First-principles data

| Compound | Symmetry | Case | Method | Remark | Result | experiment |
|---|---|---|---|---|---|---|
| BN | Fm-3m | - | HSE06@PBE | - | calculated smallest valence-to-conduction band gap at the same k-point 7.330 eV | BN (hexagonal (h-BN), P63/mmc): smallest direct gap 6.45 eV (film, doped, 300 K, photocurrent excitation spectroscopy) |
| Ni6Ag2BiSb | Pmm2 | - | r2SCAN | - | heat of formation 0.3 eV atom⁻¹ | - |
| Ta2HfN3 | P-6 | - | SCAN | - | density of states N(E) averaged over approximately E_F ± 0.2 eV 0.217 states/eV per atom | - |
| Sb2AlAs3 | P3m1 | - | r2SCAN | doubtful: it includes the strain energy of another functional's geometry | heat of formation -0.1 eV atom⁻¹ | - |
| Al3PAs2 | Cc | - | GFN1-xTB (tight binding) | - | cell volume per atom 21 A^3/atom | - |
| CrNbCN | R3m | - | PBEsol | - | net spin moment 0.5 μB per atom | - |
| InAl3N4 | Cm | - | PBEsol | - | average electron effective mass 0.24 m_0 | - |
| CoPdCu | P-3m1 | +1.5% biaxial strain parallel to (0001), zero out-of-plane strain | LAK | - | density of states N(E) averaged over approximately E_F ± 0.2 eV 0.663 states/eV per atom; DOS spin polarization near E_F -58.25 %; maximum spin magnetic moment on a single atom 2.124 μ_B | - |
| LiO4Br | - | nanosheet, in the LiO4I lattice | PBE0@PBE | - | ionization energy 10.0 eV | - |
| WMoS3Se | P3m1 | (0001)-plane biaxial strain: +0.8% | PET-OMAD-S+D3(BJ) (machine-learned potential) | - | energy relative to the unstrained structure 2.047 meV per atom; average in-plane stress (tensile positive) 2.339 GPa | - |
| ZrVSi2 | Cmmm | - | PBE | - | lowest q = 0 optical phonon frequency ν_opt (minus sign if imaginary) 53.37 cm-1 | - |
| HgMg2S2Se | Imm2 | - | PW91 | - | cell volume per atom 26 A^3/atom | - |
| Sn5MgO6 | P4mm | - | LDA | - | calculated band gap 0.5 eV | - |
| FeMg3S8 | R-3 | (11-20)-plane biaxial strain: -4.5% | PBEsol | - | length of lattice vector c 9.745 Å; volumetric mass density 3.357 g/cm³; average nearest-neighbor distance 2.203 Å; distance from iron to the closest atom in its first coordination shell 2.216 Å; d_max from Fe to its first coordination shell 2.296 Å; ε_⊥ (normal to the (11-20) plane) 3.609 % | - |
| NiAuIn2 | P2/m | - | PET-OMat-S (machine-learned potential) | - | heat of formation -0.2 eV atom⁻¹ | - |
| ZrC | Fm-3m | in the TiC lattice | SevenNet-l3i5 (machine-learned potential) | - | Voigt–Reuss–Hill shear modulus 260.2 GPa; Young's modulus E in the Hill approximation 679.4 GPa; C11 1258 GPa; C12 244.6 GPa; C44 160.8 GPa; VRH Poisson's ratio 0.306 | unstrained ZrC (cubic, Fm-3m): Poisson's ratio 0.196 (293 K, polycrystal average from single-crystal data); unstrained ZrC (face-centred cubic, Fm-3m): shear modulus 173 GPa, Young's modulus 380 GPa (293 K) |
| AlSb | Pmmn | - | PBEsol | - | density of states N(E) averaged over approximately E_F ± 0.4 eV 0.478 states/eV per atom | - |
| α-SnO | - | (001)-plane biaxial strain: +2.4% | PBEsol+D3(BJ) | - | calculated band gap 0.3 eV | unstrained SnO (P4/nmm): band gap 0.7 eV |
| Ga2NAs | Cm | - | r2SCAN | - | cell volume per atom 17 A^3/atom | - |
| Sn3Si2Ge5 | R3m | -0.8% uniaxial strain along [0001] | GFN1-xTB (tight binding) | - | energy relative to the unstrained structure 0.477 meV per atom; applied uniaxial stress (σ > 0 for tension) -0.760 GPa | - |
| AlB3N3As | P3m1 | at 2 GPa | GFN1-xTB (tight binding) | - | density of states N(E) averaged over approximately E_F ± 0.2 eV 0.269 states/eV per atom | - |
| CdZnNbVO7 | P1 | -3% biaxial strain in the (001) plane | r²SCAN+rVV10 | doubtful | hole eff. mass (directional harmonic avg.) 2.546 m_0 | - |
| WGeSi | I4mm | +1.12% shear strain between [100] and [001] | PBEsol | - | density of states N(E) averaged over approximately E_F ± 0.2 eV 0.161 states/eV per atom; Fermi velocity averaged over the Fermi surface 4.932 10⁵ m/s; energy relative to the unstrained structure 1.026 meV per atom; σ_shear 2.067 GPa | - |
| SiC | P-6m2 | - | PBE | - | heat of formation 1.1 eV atom⁻¹ | SiC (cubic, F-43m): formation enthalpy -66.9 kJ/mol (298 K) |